| Compound | Space group | System | measured | Theory | Remark | Result |
|---|---|---|---|---|---|---|
| trigonal B4P3Sb | P3m1 | - | - | MACE-MPA-0 (machine-learned potential) | - | lowest optical phonon at the zone centre (negative if imaginary) 85.95 cm⁻¹ |
| monoclinic CdZn2STeSe | C2 | - | - | r2SCAN meta-GGA | - | static dielectric constant 10 |
| KMgSb | P4/nmm | - | - | DFT-LDA | - | calculated band gap 1.1 eV |
| monoclinic TeSe2 | C2/m | - | - | r2SCAN+D3(BJ) | - | volume 28 Å³ per atom |
| tetragonal Lu6Pb3O2 (lutetium lead oxide) | I4/mmm | - | - | MACE-MPA-0 (machine-learned potential) | - | formation energy -1.4 eV per atom |
| rhombohedral BeCd3S2Te2 | R3m | - | - | DFT (PBEsol) | - | formation energy -0.5 eV per atom |
| Na3MnH6 | R-3 | -3.6% biaxial strain in the (11-20) plane | - | TASK | - | largest spin moment on one atom 3.671 μB |
| hexagonal Ti2RhC (titanium rhodium carbide) | P63/mmc | on the lattice of V2RhC | - | DFT (PBEsol) | - | resistivity from phonons at 300 K (in the basal plane) 9.369 μΩ cm; resistivity from phonons at 300 K (along c) 20.30 μΩ cm; electron-phonon coupling constant λ 0.220; electrons' mean free path at 300 K 11.84 nm |
| tetragonal Mg-Cu-Sn compound Mg2CuSn | P4/mmm | on the lattice of Mg2AuSn | - | DFT (PBEsol) | - | resistivity from phonons at 300 K (in the basal plane) 9.522 μΩ cm; resistivity from phonons at 300 K (along c) 11.63 μΩ cm; electron-phonon coupling constant λ 0.613; electrons' mean free path at 300 K 9.117 nm |
| In2Ga5P7 | R3m | - | - | DFT (PBEsol) | - | hole mass (harmonic mean over directions) 0.234 m_e; shear modulus (Hill average) 44.67 GPa; Young's modulus (Hill average) 112.5 GPa; elastic constant C11 143.1 GPa; elastic constant C12 46.63 GPa |
| tetragonal Ta4BN | I-4m2 | - | - | r2SCAN+rVV10 | doubtful: it includes the strain energy of another functional's geometry | formation energy -0.6 eV per atom |
| orthorhombic Ti-Nb-Al compound TiNbAl6 | Cmmm | - | - | r2SCAN meta-GGA | - | lattice constant a 5.412 Å; lattice constant b 8.588 Å; lattice constant c 5.412 Å; density 3.996 g/cm³; mean distance to the nearest neighbour 2.700 Å |
| tetragonal In-Zr-Al compound InZr6Al | P4/mmm | - | - | DFT (PBEsol) | - | elastic constant C33 151.8 GPa; elastic constant C44 77.27 GPa; Poisson's ratio (Hill average) 0.275; longitudinal speed of sound in a polycrystal 5.128 km/s; transverse speed of sound in a polycrystal 2.856 km/s; elastic Debye temperature 344.0 K |
| hexagonal-diamond Ge | - | +0.8% biaxial strain in the (0001) plane | unstrained Ge (Fd-3m): volume 22.64 Å³/atom (298 K, diffraction) | MS-PBEl | - | volume 24 Å³ per atom |
| Y2Ir2In | Immm | +3% biaxial strain in the (100) plane, other dimensions held | - | PET-OMAD-S (machine-learned potential) | without LO-TO splitting | highest zone-center phonon frequency 168 cm⁻¹ |
| tetragonal Zr-Ag-Cu compound Zr2AgCu | P4/mmm | - | - | AM05 | - | lowest optical phonon at the zone centre (negative if imaginary) 104.7 cm⁻¹ |
| AgSeO3 | P21/m | on the lattice of AgTeO3 | - | MACE-MPA-0 (machine-learned potential) | without LO-TO splitting | highest zone-center phonon frequency 773 cm⁻¹ |
| ceria (CeO2) | - | -4.5% biaxial strain in the (110) plane, other dimensions held | unstrained CeO2 (Fm-3m): electronic permittivity 5.31 (single crystal, transmissivity and reflectivity), refractive index 2.4 | r2SCAN meta-GGA | - | lowest optical phonon at the zone centre (negative if imaginary) 330.0 cm⁻¹; mean electronic relative permittivity 6.662; long-wavelength refractive index (mean over directions) 2.581 |
| AcRhH6 | R-3m | -3% biaxial strain in the (0001) plane, other dimensions held | - | sX-LDA | - | calculated band gap 2.7 eV |
| cubic SrTe (strontium telluride) | F-43m | - | SrTe (Fm-3m): smallest direct gap 3.6 eV (optical spectroscopy) | r2SCANh | - | calculated smallest direct gap 3.824 eV |
| monoclinic AlIn3NP2As | Pm | - | - | r2SCAN meta-GGA | - | formation energy -0.3 eV per atom |
| orthorhombic Ta3P5 (tantalum phosphide) | Cmcm | - | - | HSE03+SOC | - | calculated band gap 0.0 eV |
| trigonal W3VSi2C6 | P3m1 | at 10 GPa | - | DFT (PBEsol) | - | density of states within about 0.4 eV of the Fermi level 0.473 states/eV per atom |
| BaNiSn3 | I4mm | - | - | DFT (PBEsol) | - | resistivity from phonons at 300 K (in the basal plane) 17.65 μΩ cm; resistivity from phonons at 300 K (along c) 25.13 μΩ cm; electron-phonon coupling constant λ 0.308; electrons' mean free path at 300 K 10.49 nm |
| CdI2-type HfS2 | - | - | - | r2SCAN+rVV10 | - | volume 22 Å³ per atom |
| CoIr7 | Fm-3m | - | - | TM | - | net magnetic moment 0.4 μB per atom |
| rhombohedral HgZn4Se2Te3 | R3m | - | - | HSE06 hybrid DFT | - | calculated band gap 0.6 eV |
| WRuCo2 | P4/mmm | - | - | DFT (PBEsol) | - | elastic constant C13 214.4 GPa; elastic constant C33 488.0 GPa; elastic constant C44 226.2 GPa; Poisson's ratio (Hill average) 0.265; longitudinal speed of sound in a polycrystal 6.328 km/s; transverse speed of sound in a polycrystal 3.576 km/s |
| hexagonal Nb4InC2Te | P-6m2 | - | - | r2SCAN meta-GGA | - | resistivity from phonons at 300 K (in the basal plane) 37.56 μΩ cm; resistivity from phonons at 300 K (along c) 130.6 μΩ cm; electron-phonon coupling constant λ 0.759; electrons' mean free path at 300 K 2.949 nm |
| trigonal LiIrSe2 (lithium iridium selenide) | P-3m1 | - | - | MS2 | doubtful: it includes the strain energy of another functional's geometry | formation energy -0.6 eV per atom |
| beta-C2H2O4 | - | at 4 GPa | - | rVV10 | - | calculated band gap 3.1 eV |
| tetragonal Ta3S2 (tantalum sulfide) | I4/mmm | on the lattice of V3S2 | - | HSE06+D3(BJ) | - | calculated band gap 0.0 eV |